{"formula": "(110)-oriented La4YCu5 surface", "sg": "P4/mmm, tetragonal", "case": "10.0 Å thick", "xc": "HSEsol", "work function [eV]": 2.90}
{"formula": "CsPbCO3F", "sg": "P-6m2, hexagonal", "case": "C-site Ge, substitution level 1/6", "measured": "undoped CsPbCO3F (P-6m2): band gap 4.15 eV", "xc": "r²SCAN0", "remark": "doubtful: the cell's symmetry or starting geometry may have kept it from a lower structure", "calculated widest gap near the Fermi level [eV]": 5.818, "calculated gap between filled and empty levels [eV]": 5.818}
{"formula": "foordite (SnNb2O6)", "measured": "SnNb2O6 (C2/c): a = 17.12 Å (film, 20 nm, X-ray diffraction, on the paper's own axes)", "xc": "HSE06", "lattice constant a [Å]": 17.15, "lattice constant b [Å]": 4.873, "lattice constant c [Å]": 5.591, "density [g/cm³]": 5.695, "mean distance to the nearest neighbour [Å]": 1.898, "β of the conventional cell [°]": 91.70}
{"formula": "ordered GaTe0.5Se0.5", "sg": "P3m1, trigonal", "case": "nanosheet, 3 ML", "xc": "MS2", "remark": "doubtful: the run may have ended in a false, metastable or unconverged electronic or spin state", "ionization potential [eV]": 4.79}
{"formula": "Fr2PdSe2", "sg": "Immm, orthorhombic", "xc": "r²SCAN", "calculated widest gap near the Fermi level [eV]": 1.012, "calculated gap between filled and empty levels [eV]": 1.012}
{"formula": "KBr3", "sg": "R-3m, rhombohedral", "case": "neutral Br vacancy defect (4-fold site), 32-atom cell, Br-rich growth conditions", "xc": "r²SCAN", "formation energy [eV]": 1.25}
{"formula": "Y2CSe", "sg": "P63/mmc, hexagonal", "case": "neutral Y vacancy defect, 32-atom supercell, referenced to the pure elements", "xc": "LDA", "remark": "doubtful: it includes the strain energy of another functional's geometry", "formation energy [eV]": 7.21}
{"formula": "(010)-oriented CuAsTe3 surface", "sg": "Cmc21, orthorhombic", "case": "9.3 Å thick", "xc": "LDA", "remark": "doubtful", "work function [eV]": 4.42}
{"formula": "HfZr2TiN4", "sg": "C2/m", "case": "(010) surface, 6.3 Å film", "xc": "PBEsol", "surface energy [J/m²]": 2.93}
{"formula": "V2WFe", "sg": "Fm-3m, cubic", "xc": "SG4", "bulk modulus [GPa]": 255}
{"formula": "ordered PbSe0.5Te0.5", "sg": "Pm, monoclinic", "case": "Te-site Br (site 2 of 3), substitution level 1/6", "xc": "r²SCAN+rVV10", "remark": "doubtful", "substitution energy [eV]": -0.67}
{"formula": "Zr4Zn6Al3Sn3", "sg": "Fmmm, orthorhombic", "xc": "LDA", "calculated band gap [eV]": 0.00}
{"formula": "(010)-oriented Zr2TiC2 surface", "sg": "C2/m, monoclinic", "case": "7.0 Å thick", "xc": "HSE12s", "remark": "doubtful: it includes the strain energy of another functional's geometry", "surface energy [J/m²]": 1.76}
{"formula": "YNiZn11", "sg": "P-1", "case": "neutral Ni-on-Zn antisite (next to 1 Ni, 2 Y and 9 Zn), 26-atom cell, from the pure elements", "xc": "PBEsol", "formation energy [eV]": -0.13}
{"formula": "Rb5AgAs2", "sg": "R-3m", "case": "(11-20) surface, 8.9 Å film", "xc": "r²SCAN", "electron affinity [eV]": 2.31}
{"formula": "SnGe2Se2Te", "sg": "Cmc21", "case": "(110) surface, 5.7 Å film", "xc": "HSE06", "calculated band gap [eV]": 1.35}
{"formula": "SrPdP", "sg": "P213, cubic", "case": "Pd-site Co, substitution level 1/8", "xc": "r²SCAN+rVV10", "density of states within about 0.4 eV of the Fermi level [states/eV per atom]": 0.388}
{"formula": "(001)-oriented FeNiSe4 surface", "sg": "P21/c, monoclinic", "case": "11.5 Å thick", "xc": "LDA", "calculated band gap [eV]": 0.00}
{"formula": "CoPt4Ni3Si8", "sg": "Pm, monoclinic", "case": "Pt-site Fe (site 1 of 4), substitution level 1/8", "xc": "r²SCAN", "lattice constant a [Å]": 5.293, "lattice constant b [Å]": 3.438, "lattice constant c [Å]": 11.61, "mean distance from the doped site to its 10 nearest neighbours [Å]": 2.513, "change in volume per atom [%]": -1.653}
{"formula": "ordered Hf0.8Zr0.2S0.8Se1.2", "sg": "Cm, monoclinic", "xc": "r²SCAN+D3(BJ)", "remark": "doubtful", "mean electron effective mass [electron masses]": 0.64}
{"formula": "KIBr2", "sg": "R-3m, rhombohedral", "case": "neutral I-on-Br antisite defect, 28 atoms/cell", "xc": "r²SCAN", "largest shift of a host atom [Å]": 0.315}
{"formula": "TiNbMoGa", "sg": "P4mm, tetragonal", "case": "Ga-site Pb, substitution level 1/8", "xc": "r²SCAN", "lattice constant a [Å]": 3.291, "lattice constant c [Å]": 6.066, "mean distance from the doped site to its 14 nearest neighbours [Å]": 3.018, "change in volume per atom [%]": 1.743}
{"formula": "K3CuC4N4", "sg": "R3c, rhombohedral", "case": "neutral Cu vacancy defect, 48-atom supercell, referenced to the pure elements", "xc": "SevenNet-0 (machine-learned potential)", "formation energy [eV]": 2.20}
{"formula": "MgIrGe", "sg": "P-62m", "case": "(10-10) surface, 17.1 Å film", "xc": "r²SCAN", "density of states within about 0.2 eV of the Fermi level [states/eV per atom]": 0.423}